Formula & Space group & Case & lab value & Functional & Remark & Result \\
\hline
tetragonal CaMgAg$_5$ (100) & #119 & thickness t = 10.6 Å & - & PBEsol & - & work function Φ 4.08 eV \\
trigonal HfTa$_5$N$_6$ & #164 & point defect B$_\text{N}$ (site 3 of 3), 1 out of 24 & - & PET-MAD-S 1.6 (machine-learned potential) & - & substitution energy E$_{sub}$ 1.71 eV \\
hexagonal LiO & P63/mmc & Au substituting for Li (site 2 of 2), 2.78% Au & undoped LiO (P63/mmc): optical gap 3.0 eV (powder, 295 K, UV/Vis diffuse reflectance) & HSE03 & - & theoretical width of the largest electronic gap close to E$_F$ 3.906 eV; theoretical electronic gap between occupied and empty levels 3.906 eV \\
triclinic In$_3$GaP$_2$Sb$_2$ & #1 & point defect Sn$_\text{Sb}$ (site 2 of 2), 1 out of 8 & - & PBEsol & - & substitution energy E$_{sub}$ 0.58 eV \\
alpha-cristobalite germanium dioxide (100) & #92 & thickness t = 5.0 Å & bulk GeO2 (rutile, P42/mnm): band gap 4.68 eV & PBEsol & - & theoretical E$_g$ 3.57 eV \\
CsCdAs & P4/nmm & (100) surface, 11.5 Å film & - & HSE06 & - & conduction band minimum below the vacuum level 2.40 eV \\
triclinic La$_6$BiAs$_3$Te$_2$ & #2 & neutral point defect Va$_\text{As}$ (site 1 of 2), supercell size: 36 atoms, reference: pure elements & - & LDA & doubtful: it includes the strain energy of another functional's geometry & energy of formation 3.97 eV \\
VPt3S4Se4 & - & In substituting for Pt (next to 3 S and 3 Se) in a sheet, 1 in 9 & - & r2SCAN+rVV10 & - & substitution energy E$_{sub}$ -0.11 eV \\
monoclinic Zn$_3$Ta$_2$O$_8$ & #15 & point defect Sb$_\text{Zn}$ (site 2 of 2), 1 out of 6 & - & DSH & - & theoretical electronic gap between occupied and empty levels 2.427 eV; M$_{tot}$ per cell 1 μ_B; maximum site-projected spin moment 0.159 μ_B \\
trigonal ScPdSi & #157 & point defect Y$_\text{Sc}$, 1 out of 9 & - & HSE06 & - & D(E) averaged from about 0.4 eV below to about 0.4 eV above E$_F$ 0.396 states/eV per atom \\
wolframite-type ScTaO4 & P2/c & Nb substituting for Ta, 1 in 4 & - & PBEsol & - & substitution energy E$_{sub}$ 0.65 eV \\
δ-Pd$_2$Al$_3$ & #164 & point defect Hf$_\text{Al}$ (6-fold site), 1 out of 27 & - & MS-PBEl & - & D(E) averaged from about 0.4 eV below to about 0.4 eV above E$_F$ 0.241 states/eV per atom \\